Simulation summary

Formula	Symmetry	Case	expt.	Method	Remark	Result
Cu2SiS4	I-42m	-	-	SOGGA	-	average volume per atom 17.8 A^3/atom
Al<sub>4</sub>Ag<sub>2</sub>Ti	R-3m	-	-	MACE-MPA-0 (machine-learned potential)	-	lowest ω<sub>opt</sub>(Γ) (< 0 if imaginary) 67.34 cm-1
Al<sub>2</sub>CrMo<sub>3</sub>C<sub>2</sub>	P3m1	+2.25% [1-100]/[11-20] shear strain	-	WC	-	average DOS within approximately ±0.2 eV of the Fermi level 0.669 states/eV per atom
MgPb<sub>4</sub>Se<sub>4</sub>Te	R3m	-	-	GFN1-xTB (tight binding)	-	lowest ω<sub>opt</sub>(Γ) (< 0 if imaginary) 37.32 cm-1
beta1-AlCu<sub>3</sub>	Fm-3m	-1.5% (110) biaxial strain	-	DFT (r2SCAN)	-	average volume per atom 11.8 A^3/atom
Au<sub>3</sub>YbB<sub>2</sub>	P6/mmm	-	-	SG4	-	formation enthalpy 0.06 eV per atom
InAl<sub>3</sub>Zn<sub>4</sub>Rh<sub>4</sub>Ir<sub>4</sub>	P-42m	-	-	DFT-PBEsol	doubtful	average DOS within approximately ±0.4 eV of the Fermi level 0.329 states/eV per atom
AuGeSb	F-43m	+1% uniaxial strain along [110]	-	r²SCAN-L	-	average DOS within approximately ±0.2 eV of the Fermi level 0.279 states/eV per atom; Fermi-surface average of v<sub>F</sub> 7.281 10⁵ m/s; E(ε) − E(0) 0.221 meV atom⁻¹; σ (uniaxial, tension positive) 0.279 GPa
La<sub>5</sub>As<sub>4</sub>Bi	I4/mmm	uniaxially strained by -3% along [110]	-	hybrid DFT (HSE06)	-	calculated VBM–CBM gap 0.00 eV
C<sub>4</sub>N<sub>5</sub>S<sub>3</sub>	P-1	uniaxially strained by +1% along [010]	unstrained C4N5S3 (P-1): volume = 13.91 Å³/atom (293 K, diffraction)	r²SCAN+D3(BJ)	-	average volume per atom 13.6 A^3/atom
Ir<sub>6</sub>FeTi	P-6m2	-	-	OFR2	not the ground state	average DOS within approximately ±0.2 eV of the Fermi level 0.743 states/eV per atom; spin polarization near the Fermi level 34.94 %; maximum local spin moment 2.549 μB
Nb4Al3	I4/mmm	-1.5% biaxial strain in the (001) plane	-	DFT-PBEsol	-	average volume per atom 16.8 A^3/atom
calcium silicon nitride (CaSiN<sub>2</sub>)	I-42d	-	-	DFT-PBEsol	-	bulk modulus B<sub>0</sub> 143 GPa
ordered Cd<sub>0.6</sub>Zn<sub>0.4</sub>S	I-4m2	-	-	DFT-PBEsol	-	bulk modulus B<sub>0</sub> 68 GPa
AuCrSe<sub>4</sub>	P2/m	parallel magnetic moments	-	DFT (r2SCAN)	-	maximum local spin moment 2.797 μB
Ga<sub>2</sub>CoTi	Cmcm	-	-	PET-OMat-S (machine-learned potential)	-	average volume per atom 14.4 A^3/atom
MoTi<sub>2</sub>Te<sub>6</sub>	C2/m	-	-	rVV10	doubtful	average DOS within approximately ±0.2 eV of the Fermi level 0.691 states/eV per atom
Pb3NiN2O	P4/mmm	-	-	DFT (LDA)	doubtful: it includes the strain energy of another functional's geometry	formation enthalpy -0.07 eV per atom
In<sub>3</sub>AuZr<sub>2</sub>	R-3m	-	-	vdW-DF-cx	-	formation enthalpy -0.23 eV per atom
CdZnMg<sub>4</sub>O<sub>6</sub>	C2	-	-	hybrid DFT (HSE06)	-	unit-cell edge length a 5.312 Å; b lattice parameter 9.152 Å; lattice parameter c 5.292 Å; mass density 5.093 g cm⁻³; average nearest-neighbour interatomic distance 2.079 Å; lattice angle β of the conventional cell 109.9 deg
Zn<sub>4</sub>AgLi<sub>3</sub>Pd<sub>4</sub>Ba<sub>4</sub>	R3m	-	-	PET-OMat-S (machine-learned potential)	-	bulk modulus B<sub>0</sub> 36 GPa
Ag<sub>3</sub>SbO<sub>4</sub>	P-43n	-	-	vdW-DF3-opt2	-	average DOS within approximately ±0.4 eV of the Fermi level 0.407 states/eV per atom
PtCoAs	F-43m	-	-	DFT-PBEsol	-	magnetic moment 0.07 μ_B/atom
Pd<sub>4</sub>Mn<sub>3</sub>Fe<sub>2</sub>	C2/m	-	-	PET-OMat-S (machine-learned potential)	not the ground state	bulk modulus B<sub>0</sub> 66 GPa